BLYP gives ZnO2 (Pa-3) (remark: without LO-TO splitting) a highest-frequency Γ mode without LO–TO splitting of 794 1/cm.
CAM-B3LYP gives CsSnGaF6 (P1) (remark: doubtful: this method may have relaxed the cell to another structure than the given one) a calculated energy gap of 8.6 eV.
HSE06 predicts that Sn2GePb5 (Pm) has a density of states N(E) averaged over approximately E_F ± 0.2 eV of 0.137 states/eV per atom.
r2SCAN predicts that LaInS2 (R3m) has a volume of 29 Å^3/atom.
In the lab, LaOBr (P4/nmm) shows a volume of 21.31 Å³/atom (diffraction). r2SCAN predicts that lanthanum oxybromide (P4/nmm) has a volume of 22 Å^3/atom.
OFR2 predicts that lanthanum dititanate (C2/m) (remark: doubtful: it includes the strain energy of another functional's geometry) has a formation energy from the elements of -3.4 eV/atom.
HSE06 predicts that stannite Cu2ZnGeS4 (I-42m) (-1.5% biaxial strain in the (001) plane, other dimensions held) has a lowest q = 0 optical phonon frequency ν_opt (minus sign if imaginary) of 80.62 1/cm.
PBEsol gives YAu2Ge2 (I4/mmm) (remark: without LO-TO splitting) a highest-frequency Γ mode without LO–TO splitting of 288 1/cm.
vdW-DF-cx predicts that CaAgSbO4 (I-4) (remark: doubtful: it relaxed to a cell whose proportions differ from the given one's by over 8%) has a hole effective mass m_h* harmonically averaged over directions of 4.375 m0.
PBEsol predicts that MgPd2 (Fd-3m) (remark: doubtful) has a density of states N(E) averaged over approximately E_F ± 0.2 eV of 0.573 states/eV per atom.
r2SCAN predicts that MgZn2Al2O6 (R3m) has a conduction-band effective mass of 0.33 m0.
PBEsol predicts that Cd3HgSTe3 (P3m1) has an elastic stiffness constant C44 of 11.79 GPa, a Voigt-Reuss-Hill Poisson ratio ν_VRH of 0.361, a polycrystalline longitudinal elastic wave velocity v_l of 3.160 km s⁻¹, a transverse sound velocity v_t of the polycrystalline aggregate of 1.475 km s⁻¹ and a θ_D from the mean sound velocity of 156.1 K.
r2SCAN+SOC gives Ca2PtGaN (P4/mmm) a density of states N(E) averaged over approximately E_F ± 0.2 eV of 0.624 states/eV per atom.
PBEsol predicts that FrCuS (Cmcm) has a formation energy from the elements of -0.7 eV/atom.
LDA gives Y3MoRu4 (P4/mmm) a volume of 17 Å^3/atom.
PBEsol gives Al3Si2N3O4 (I-4m2) a density of states N(E) averaged over approximately E_F ± 0.4 eV of 0.197 states/eV per atom.
MACE-MPA-0 (machine-learned potential) gives Ru7Pt (Fmm2) a bulk modulus K of 346 GPa.
r2SCAN gives Na2SrSnBr6 (R3) a static dielectric constant ε_0 of 10.
r2SCAN predicts that BaZn2Sb (P4mm) has a density of 5.554 g/cm^3, a mean NN distance of 2.943 Å, a unit cell dimension a of 4.218 Å, a c-axis length of 6.551 Å and a ⟨d⟩ from the Zn site to its 6 NNs of 2.913 Å.
N12 gives Sb2O2Se (I4/mmm) a volume of 16 Å^3/atom.
PBEsol predicts that Rb2Sc2F4Br3Cl (I4mm) (-3% equibiaxial strain in (001)) has a lowest q = 0 optical phonon frequency ν_opt (minus sign if imaginary) of -89.90 1/cm, an average electronic part of the relative permittivity of 3.046, an orientationally averaged refractive index in the long-wavelength limit of 1.745 and a refractive index difference n_e − n_o of 0.187.
r2SCAN predicts that Zr2VAl3 (R-3m) (-2.4% strain applied along the [0001] axis) has a volume of 17 Å^3/atom.
HSE06 predicts that LaYCu2O2Te2 (P4mm) has a calculated energy gap of 2.0 eV.
r2SCAN+SOC predicts that Nb2Si (I4/mcm) (with the lattice vectors of Mo2Si) has a density of states N(E) averaged over approximately E_F ± 0.2 eV of 0.607 states/eV per atom.